PBEsol0 run on Cu2KRb3P2 (space group Pm), neutral Rb monovacancy (site 2 of 3), 32-atom cell (remark: doubtful) finished: net spin moment of the cell = 1 μB
DFT (PBEsol) run on CuPdP2O7 (space group C2), neutral interstitial Kr atom, 33-atom cell (remark: not the ground state) finished: largest shift of a host atom = 0.760 Å
PET-OMat-S (machine-learned potential) run on NaHg (space group Cmcm), (001) surface, 5.1 Å film finished: surface energy = 0.24 J/m2
HSE06 hybrid DFT run on InS (space group Pnnm), substitutional Te on the In site, 1 in 16 finished: computed widest gap near the Fermi level = 1.360 eV, computed gap between filled and empty levels = 0.000 eV; vs lab value: undoped InS (orthorhombic, Pnnm): band gap 2.11 eV (single crystal, 10 K, optical absorption)
PBEsol+DMFT run on Al6Fe (space group Cmcm), substitutional Ni on the Al site (site 3 of 3), 1 in 24 finished: largest lasting moment of a d shell in the paramagnet = 0.105 μB, largest instantaneous moment of a d shell = 1.634 μB
r2SCAN meta-GGA run on SnCdTe2 (space group P4/mmm) finished: density = 6.729 g/cm³, mean distance to the nearest neighbour = 3.105 Å, mean distance from Sn to its 6 nearest neighbours = 3.107 Å, mean distance from Cd to its 6 nearest neighbours = 3.107 Å
r2SCAN meta-GGA run on ZnAg2La3 (space group P4/mmm), (110)-oriented surface, 5.3 Å film finished: work function = 2.71 eV
DFT (PBEsol) run on NaCl-type HgTe finished: computed band gap = 0.00 eV; vs lab value: HgTe (F-43m): band gap 0.0 eV (300 K)
MN15-L run on AgAlS2 (space group P3m1), Ca substituting for Ag, 11.1% Ca finished: reflectance at 589 nm = 18.92 %, refractive index at 589 nm = 2.538, extinction coefficient at 589 nm = 0.060, refractive index at 193 nm = 2.710, extinction coefficient at 193 nm = 1.368
r2SCAN meta-GGA run on Zn2AuTi, (110)-oriented film, about 9 Å thick, with Mg for the outermost Zn finished: work function = 4.12 eV
DFT (PBEsol) run on Sn2Si5 (space group P1), P substituting for Si (site 7 of 10), 1 in 20 finished: substitution energy = 0.30 eV
r2SCAN meta-GGA run on NbZr5C5 (space group C2/m) finished: formation energy = -0.93 eV/atom
PET-MAD-S 1.6+D3(BJ) (machine-learned potential) run on Cu2NaKS2 (space group Imm2) finished: bulk modulus = 48 GPa
DFT (PBEsol) run on GaNi2La (space group R-3m) finished: density of states within about 0.2 eV of the Fermi level = 0.723 states/eV per atom, mean Fermi velocity = 3.819 10⁵ m/s, shear modulus (Hill average) = 34.50 GPa, Young's modulus (Hill average) = 92.11 GPa, elastic constant C11 = 173.2 GPa, elastic constant C12 = 69.98 GPa
DFT (PBEsol) run on GaCuLa (space group P-62m), (10-10)-oriented surface, 18.2 Å film finished: computed band gap = 0.00 eV
TM run on FeSi2 (space group P4/mmm) finished: density of states within about 0.2 eV of the Fermi level = 0.400 states/eV per atom, mean Fermi velocity = 2.433 10⁵ m/s
rVV10 run on Sn2Te2Se (space group R-3m) finished: density of states within about 0.2 eV of the Fermi level = 0.510 states/eV per atom, shear modulus (Hill average) = 7.57 GPa, Young's modulus (Hill average) = 21.30 GPa, elastic constant C11 = 60.71 GPa, elastic constant C12 = 29.71 GPa, elastic constant C13 = 29.59 GPa
HSE03 run on AlMn3Te6 (space group P1), substitutional P on the Te site (next to 5 Mn), 1 in 18 finished: net spin moment of the cell = 35.03 μB, largest spin moment on one atom = 4.247 μB
DFT (PBEsol) run on MgOsO4 (space group Cmmm), (010) surface, 13.0 Å film finished: surface energy = 0.70 J/m2
r2SCAN meta-GGA run on Ba2IrO4 (space group I4/mmm), Rb substituting for Ba, 1 in 10 finished: lattice constant a = 3.994 Å, lattice constant c = 13.44 Å, mean distance from the doped site to its 9 nearest neighbours = 2.893 Å, change in volume per atom = -0.202 %
DFT-LDA run on LaKS2 (space group R-3m), (11-20)-oriented surface, 8.5 Å film finished: electron affinity = 2.24 eV
AM05 run on In5GeSe2S2 (space group C2/m) finished: density of states within about 0.4 eV of the Fermi level = 0.263 states/eV per atom
r2SCAN meta-GGA run on SnPbCd2Rb4 (space group Amm2) finished: shear modulus (Hill average) = 6.88 GPa, Young's modulus (Hill average) = 17.61 GPa, highest zone-centre vibration of the computed cell = 177.3 cm⁻¹, Poisson's ratio (Hill average) = 0.280, longitudinal speed of sound in a polycrystal = 2.266 km/s, transverse speed of sound in a polycrystal = 1.253 km/s
HSE06 hybrid DFT run on Zn2MgS3 (space group Pmn21), substitutional P on the S site (next to 1 Mg and 3 Zn), 1 in 12 finished: computed widest gap near the Fermi level = 2.005 eV, computed gap between filled and empty levels = 0.709 eV, net spin moment of the cell = 1 μB, largest spin moment on one atom = 0.403 μB
DFT (PBEsol) run on SnAlAgTe4 (space group I-4), neutral Te monovacancy, 35-atom cell finished: mean outward shift of the defect site's first shell of neighbours = -0.110 Å, largest shift of a host atom = 0.803 Å
r2SCAN meta-GGA run on Sr5Se4Te (space group I4/m) finished: hole mass (harmonic mean over directions) = 0.458 m_e
DFT (PBEsol) run on VZrSb (space group I4/mmm), (001)-oriented surface, 14.3 Å film finished: work function = 3.37 eV
HSE06 hybrid DFT run on ScPd6Sb (space group P4/mmm), Ge substituting for Sb, 1 in 4 finished: substitution energy = 0.31 eV
DFT (PBEsol) run on AlSc2N3 (space group P21/m), (100)-oriented surface, 16.0 Å film finished: surface energy = 3.64 J/m2
rVV10 run on Hf2SSe3 (space group Pmn21), two-dimensional (2D) nanosheet, 1 layer finished: electron affinity = 5.12 eV
vdW-DF3-opt1 run on GeSi5 (space group P63mc), neutral Si on the Ge site, 48-atom cell, Ge-rich (remark: doubtful: it includes the strain energy of another functional's geometry) finished: formation energy = -0.08 eV
r2SCAN+SOC run on Zn15CdS10Te6 (space group P3m1), middle pair (remark: doubtful: it includes the strain energy of another functional's geometry) finished: interaction energy of the pair (negative for attraction) = -0.040 eV